DFT results

PBEsol run on In6AlAs6Sb (Cm), Si incorporated on the As sublattice (Si_{As}) (site 2 of 6), substitution level 1/18 finished: calculated highest occupied to lowest unoccupied eigenvalue gap = 0.000 eV
PBE0-1/3 run on Na5NpO6 (C2/m), neutral O vacancy (V_{O}) (site 2 of 2), 36-site supercell finished: calculated highest occupied to lowest unoccupied eigenvalue gap = 3.755 eV, cell spin magnetic moment = 2 μB, maximum local spin moment = 1.025 μB
mBEEF run on In5Ga2P3Sb4 (Cm), neutral P vacancy (V_{P}) (site 2 of 3), 42-site supercell finished: calculated highest occupied to lowest unoccupied eigenvalue gap = 0.000 eV
LDA run on chalcopyrite CdSnAs2 (I-42d), In incorporated on the Cd sublattice (In_{Cd}), doped with 12.5% indium finished: calculated highest occupied to lowest unoccupied eigenvalue gap = 0.000 eV
HISS run on Ge2N2O (Cm), Cd incorporated on the Ge sublattice (Cd_{Ge}), substitution level 1/12 finished: calculated highest occupied to lowest unoccupied eigenvalue gap = 2.428 eV, cell spin magnetic moment = 2 μB, maximum local spin moment = 0.721 μB
HSE06 run on triclinic CuWO4 (P-1) (remark: not the ground state) finished: calculated highest occupied to lowest unoccupied eigenvalue gap = 2.861 eV, maximum local spin moment = 0.765 μB; vs measured: ordered moment 0.67 μB (triclinic cuproscheelite, for Cu)
WC run on Hf3Se2, neutral Hf vacancy (V_{Hf}) (8-fold site) in a sheet, 20-site supercell finished: calculated highest occupied to lowest unoccupied eigenvalue gap = 0.000 eV
DD-r2SCANH run on K2PdF3Cl (Amm2) finished: calculated highest occupied to lowest unoccupied eigenvalue gap = 5.941 eV
PBEsol+D3(BJ) run on In2Ga2PAs3 (Pm), Mg incorporated on the Ga sublattice (Mg_{Ga}) (next to 3 As and 1 P), doped with 25% magnesium finished: calculated highest occupied to lowest unoccupied eigenvalue gap = 0.000 eV
PBEsol run on La3NiAlS7 (P63) (remark: not the ground state) finished: calculated highest occupied to lowest unoccupied eigenvalue gap = 0.277 eV
r2SCAN+D4 run on Cs2K2ZnSb2 (R-3m), neutral Sb-on-Zn antisite (Sb_{Zn}), 28-site supercell finished: calculated highest occupied to lowest unoccupied eigenvalue gap = 0.549 eV
MS1 run on Si2GeSn (Fmm2) finished: calculated highest occupied to lowest unoccupied eigenvalue gap = 0.079 eV
rVV10 run on In4AsSb3 (Pm), neutral Sb vacancy (V_{Sb}) (site 1 of 3), 32-site supercell finished: calculated highest occupied to lowest unoccupied eigenvalue gap = 0.000 eV
PBEsol run on Pb3SSe2 (P21/m) finished: calculated highest occupied to lowest unoccupied eigenvalue gap = 0.174 eV
HSE06+D3(BJ) run on Zr2Sn3S5Se5 (P3m1), Cl incorporated on the S sublattice (Cl_{S}) (site 3 of 5), substitution level 1/15 finished: calculated highest occupied to lowest unoccupied eigenvalue gap = 0.000 eV
PBEsol run on YSc2In3N6 (Pmmm), S incorporated on the N sublattice (S_{N}) (next to 4 In and 2 Sc), substitution level 1/24 finished: calculated highest occupied to lowest unoccupied eigenvalue gap = 0.000 eV